First-principles data

| Formula | Symmetry | System | Functional | Remark | Result | experiment |
|---|---|---|---|---|---|---|
| Fe3 Ir1 N1 | Pm-3m, No. 221 | - | HSE06 | - | maximum local spin moment 3.097 Bohr magnetons | - |
| Al1 In1 O8 Os2 | P-1, No. 2 | - | HSEsol | - | maximum local spin moment 1.497 Bohr magnetons | - |
| nickel metaphosphate | C2/m, No. 12 | cell parameters taken from NiV$_{2}$O$_{6}$ | LC-ωPBE | - | maximum local spin moment 1.768 Bohr magnetons | - |
| Mo1 Se4 V1 | P-6m2, No. 187 | - | B3LYP | - | maximum local spin moment 1.188 Bohr magnetons | - |
| CrGeF6 | R-3 | - | PBEsol+SOC | - | maximum local spin moment 3.509 Bohr magnetons; maximum magnitude of the site-projected orbital moment 0.037 Bohr magnetons | - |
| Ca1 Fe1 O1 S1 | P2$_{1}$, No. 4 | (100) in-plane biaxial strain of +1.2% | r²SCAN+rVV10 | - | maximum local spin moment 3.219 Bohr magnetons | - |
| F6 Ni1 Pb1 | R-3, No. 148 | - | LDA | - | maximum local spin moment 1.612 Bohr magnetons | - |
| Fr2MoOI5 | I4mm | - | GGA-PBEsol | not the ground state | maximum local spin moment 0.416 Bohr magnetons | - |
| Li2CrInO4 | C2/m | - | TM | - | maximum local spin moment 2.745 Bohr magnetons | - |
| CuCl3 | C2/m | -3.6% uniaxial strain along [001] | PBEsol+SOC | - | maximum local spin moment 0.655 Bohr magnetons; maximum magnitude of the site-projected orbital moment 0.051 Bohr magnetons | - |
| Ca1 Cr4 Mn1 Se8 | F-43m, No. 216 | ε_[111] = +1%, uniaxial | HISS | - | maximum local spin moment 4.613 Bohr magnetons; strain energy E$_{s}$ 0.556 meV per atom; uniaxial stress σ (positive in tension) 0.782 GPa | - |
| Br1 Cs2 F5 K1 Mo1 | I4mm, No. 107 | (001) in-plane biaxial strain of +1.5% | GAM | - | maximum local spin moment 2.632 Bohr magnetons; strain energy E$_{s}$ 1.055 meV per atom; half-trace of the in-plane stress tensor (compression negative) 0.571 GPa | - |
| Ba2 Ir1 Ni1 O6 | Fm-3m, No. 225 | - | r²SCAN | - | maximum local spin moment 1.763 Bohr magnetons | - |
| Ba2LaRuO6 | R-3 | +1% uniaxial strain along [0001] | HSE06 | not the ground state | maximum local spin moment 1.888 Bohr magnetons; strain energy E$_{s}$ 0.500 meV per atom; uniaxial stress σ (positive in tension) 0.997 GPa | unstrained Ba2LaRuO6 (P-1): ordered moment = 1.96 μB (powder, for Ru, neutron diffraction) |
| In1 La2 O6 Ti1 | R-3, No. 148 | - | HSE06 | - | maximum local spin moment 0.729 Bohr magnetons | - |
| Ba2SrMn2O8 | R-3m | +1.5% biaxial strain in the (0001) plane | r²SCAN | - | maximum local spin moment 1.540 Bohr magnetons; strain energy E$_{s}$ 2.751 meV per atom; half-trace of the in-plane stress tensor (compression negative) 1.912 GPa | - |
| ZrRuNiMg | F-43m | on the lattice of ZrRuNiIn | optB88-vdW | doubtful | maximum local spin moment 0.000 Bohr magnetons | - |
| barium hexafluoroiridate(IV) | R-3m, No. 166 | (11-20) in-plane biaxial strain of -1.5% | v2-sregTM | - | maximum local spin moment 0.731 Bohr magnetons | - |
| V6WO12 | R-3 | - | PBEsol+U | - | maximum local spin moment 1.912 Bohr magnetons | - |
| ilmenite nickel(II) titanate | R-3, No. 148 | ε_[1-100] = +3%, uniaxial | LDA | not the ground state | maximum local spin moment 1.497 Bohr magnetons | unstrained NiTiO3 (R-3): ordered moment = 2.3 μB (for Ni, neutron diffraction) |
| Bi1 Fe1 O4 | Cmmm, No. 65 | - | HISS | - | maximum local spin moment 4.283 Bohr magnetons | - |
| Cu2 Ni1 O4 Si1 | P2/m, No. 10 | ε_[001] = +1.6%, uniaxial | r²SCAN | - | maximum local spin moment 1.636 Bohr magnetons; strain energy E$_{s}$ 2.306 meV per atom; uniaxial stress σ (positive in tension) 4.687 GPa | - |
| Ba2 O9 V3 | P2$_{1}$, No. 4 | uniaxial [001] strain of +2.25%, laterally clamped | r²SCAN | - | maximum local spin moment 0.771 Bohr magnetons | - |
| Sc3VN4 | Cmmm | - | HSE06 | - | maximum local spin moment 1.619 Bohr magnetons | - |